Calculated properties

Compound & Space group & Case & Method & Volume [Å³/atom] & measured \\
\hline
RhCo$_{2}$Al$_{6}$ & P4/mmm, No. 123 & at 4 GPa & DFT (LDA) & 14.5 & - \\
PdHf2 & Fm-3m & - & DFT-PBEsol & 21.6 & PdHf2 (I4/mmm): volume = 19.48 Å³/atom (diffraction) \\
ZrTi$_{3}$O$_{8}$ & P2, No. 3 & at 15 GPa & MACE-MPA-0 (machine-learned potential) & 9.9 & - \\
CdVO$_{3}$ & P4mm, No. 99 & - & DFT-PBEsol & 11.9 & CdVO3 (Pnma): volume = 13.39 Å³/atom (diffraction) \\
Mo$_{3}$WS$_{8}$ & Imm2, No. 44 & - & PBE+D3(BJ) & 17.3 & - \\
stannous sulfide & Pnma, No. 62 & - & DFT (LDA) & 23.0 & volume = 24.54 Å³/atom (diffraction) \\
HfWVC3 & P3m1 & - & PET-OMat-S (machine-learned potential) & 10.6 & - \\
W$_{2}$Mo$_{2}$Se$_{7}$Te & P3m1, No. 156 & -3% biaxial strain in the (0001) plane & GFN1-xTB (tight binding) & 18.2 & - \\
Ce₄AuCdCu₂ & Pmmm & - & SevenNet-0 (machine-learned potential) & 23.0 & - \\
SiO2 & P6522 & - & DFT-PBE & 18.4 & SiO2 (P3221): volume = 12.56 Å³/atom (298 K, diffraction) \\
Ti4Al2CN & P-3m1 & - & DFT-PBE & 13.6 & - \\
HfZr$_{2}$GeO$_{8}$ & P$\bar{4}$m2, No. 115 & at 8 GPa & PET-OMAD-S+D3(BJ) (machine-learned potential) & 10.2 & - \\
WMo$_{2}$ & P$\bar{3}$m1, No. 164 & -1% biaxial strain in the (0001) plane & EAM (force field) & 15.6 & - \\
tetragonal BaNi2As2 & I4/mmm & - & DFT-PBE & 20.4 & - \\
LaTlSSe & R3m, No. 160 & - & DFT-PBE & 31.2 & - \\
CuGaSeTe & I2$_{1}$2$_{1}$2$_{1}$, No. 24 & +1% biaxial strain in the (001) plane & revPBE & 26.8 & - \\